crystal  space group  system  theory  remark  calculated smallest direct gap [eV]  experiment
alpha-sodium disulfide  -  -  DFT-PBE  -  1.648  -
ordered InTe0.375Se0.375S0.25  P3m1  -  HSE06@PBE  -  0.538  -
ordered SnS1.5Se0.5  P3m1  +3% biaxial strain in (11-20), no Poisson relaxation  PBEsol+D3(BJ)  -  0.929  -
K3As (potassium arsenide)  Fm-3m  biaxial ε_∥ = +1%, (110) plane  DFT-PBEsol  -  0.602  -
Sb2S3 (antimony trisulfide)  R-3m  -  PBE0  -  1.071  Sb2S3 (Pnma): smallest direct gap = 1.72 eV (single crystal, optical absorption)
ordered W0.5Mo0.5SeTe  P3m1  pressure: 3 GPa  GW (G0W0@PBE)  doubtful  1.549  -
GaB5N3P3  P-6m2  pressure: 1 GPa  GLLB-SC  -  0.956  -
WSe2 (tungsten diselenide)  -  2D form  DFT-PBEsol  -  1.687  -
As2SiTeO8  Pm  -  GW (G0W0@PBE)  -  3.321  -
Mg3Cd2O5  I4/mmm  -  LAK  -  3.132  -
ordered Ga0.75Al0.25P  P-4m2  in the Ga3AlAs4 lattice  DFT-r2SCAN  -  1.644  -
GeSn3O4  P4mm  at 3 GPa  HSE06@PBE  -  0.643  -
LaInSeTe  R3m  -  DFT (LDA)  -  1.378  -
BeZnSeTe  Pmm2  +3.6% biaxial strain in the (100) plane, other dimensions held  GW (G0W0@PBE)  -  2.065  -
YLuO3  P3m1  -  DFT-PBE  -  4.104  -
BeZn3S4  P3m1  -  HSE06@PBE  -  3.914  -
WSeTe  P63mc  -  DFT-HSE06  -  1.920  -
ordered Hg0.5Zn0.5Se  P3m1  -  DFT-HSE06  -  0.670  -
K2NaBiF6  P4/mmm  -  HSE06@PBE  -  4.500  -
ScPb2TaO6  Amm2  -  TPSS  -  2.771  -
Mg2ZnO3  I4/mmm  -  GW (G0W0@PBE)  -  5.315  -
YInSiGeO7  P1  -  DFT (LDA)  -  2.970  -
β-lithium phosphate  -  -  DFT (LDA)  -  6.281  Li3PO4 (Pnma): optical gap = 8.37 eV (single crystal, 78 K, optical absorption edge at K = 100 cm-1)
wurtzite ZnTe  P63mc  -  DFT-PBEsol  -  1.259  ZnTe (P63mc): band gap = 2.3 eV (nanostructure, micro-photoluminescence of single nanowires at room temperature)
Al3As2Sb  I-4m2  under uniaxial strain of +1.5% in the [001] direction, other dimensions fixed  HSE06@PBE  -  1.821  -
scandium aluminate perovskite  Pnma  biaxial ε_∥ = +2.4%, (001) plane  SCAN  -  5.214  -
W2SSe3  -  sheet, +1.6% uniaxial strain in its plane, at right angles to a shortest lattice vector  HSE06@PBE  -  1.964  -
ordered In0.5Ga0.5AlO3  Cm  -  DFT (LDA)  -  1.884  -
InAlS3  C2/m  -  HSE06@PBE  -  2.057  -
ZrGeO4  I41/a  +2.25% uniaxial strain along [001], other dimensions held  HSE06@PBE  -  6.084  -
1T-hafnium diselenide  -  -  DFT-r2SCAN  -  1.692  smallest direct gap = 2.02 eV (1T, reflectivity)
Li2HOI  Pnma  -  DFT-PBEsol  -  4.363  -